[r2SCAN] cubic SiAs2: formation energy from the elements = 0.03 eV atom⁻¹ [experimental value: SiAs2 (Pbam): formation enthalpy -11.1 kJ/mol, or -0.03835 eV/atom (298 K, direct synthesis drop calorimetry)]
[r2SCAN] tetragonal CuAgSe (space group No. 129): formation energy from the elements = -0.10 eV atom⁻¹
[r²SCAN+rVV10] Mg2P2Se6 (space group P2): formation energy from the elements = -0.68 eV atom⁻¹
[HSE06] tetragonal CaNa2SbH (space group No. 123): formation energy from the elements = -0.64 eV atom⁻¹
[r²SCAN+rVV10] trigonal ScI2 (space group No. 164): formation energy from the elements = -1.28 eV atom⁻¹
[r2SCAN] cubic BiAuCa (space group No. 216): formation energy from the elements = -0.82 eV atom⁻¹
[r2SCAN] orthorhombic InPd2K (space group No. 62), no spin: formation energy from the elements = -0.27 eV atom⁻¹
[r2SCAN] cubic AlTb3Si3O12 (space group No. 206): formation energy from the elements = -3.41 eV atom⁻¹
[r²SCAN+rVV10] orthorhombic SnTlF3 (space group No. 38): formation energy from the elements = -2.21 eV atom⁻¹
[r²SCAN+rVV10] hexagonal Zn5Sr (space group No. 191): formation energy from the elements = -0.23 eV atom⁻¹
[PBE] CaTc2Si2C (space group P4/mmm): formation energy from the elements = -0.35 eV atom⁻¹
[r2SCAN] TiGa2Al (space group I4/mmm): formation energy from the elements = -0.39 eV atom⁻¹
[r2SCAN] PdBe4Cd (space group F-43m): formation energy from the elements = -0.19 eV atom⁻¹
[r²SCAN+rVV10] triclinic AlHgS2 (space group No. 2): formation energy from the elements = -0.84 eV atom⁻¹
[r²SCAN+U] rhombohedral Cr2LiSbO6 (space group No. 146): formation energy from the elements = -2.11 eV atom⁻¹
[r²SCAN+rVV10] tetragonal Ti2CsAs2H (space group No. 123): formation energy from the elements = -0.78 eV atom⁻¹
[HSE06+D3] rhombohedral Ge2TeI2 (space group No. 166): formation energy from the elements = -0.20 eV atom⁻¹
[PBE] orthorhombic NiY (space group No. 63): formation energy from the elements = -0.44 eV atom⁻¹
[r2SCAN] tetragonal Au2BaO4 (space group No. 88): formation energy from the elements = -1.22 eV atom⁻¹
[r²SCAN+rVV10] monoclinic AlKSe2 (space group No. 15), no spin: formation energy from the elements = -1.31 eV atom⁻¹
[r2SCAN] cubic SnIr2Mg (space group No. 225): formation energy from the elements = -0.37 eV atom⁻¹
[r2SCAN] HfPtGe (space group Pnma): formation energy from the elements = -0.96 eV atom⁻¹
[r2SCAN] CsRbAu2 (space group Fm-3m): formation energy from the elements = -0.32 eV atom⁻¹
[HSE06] monoclinic TaSbO4 (space group No. 15): formation energy from the elements = -2.27 eV atom⁻¹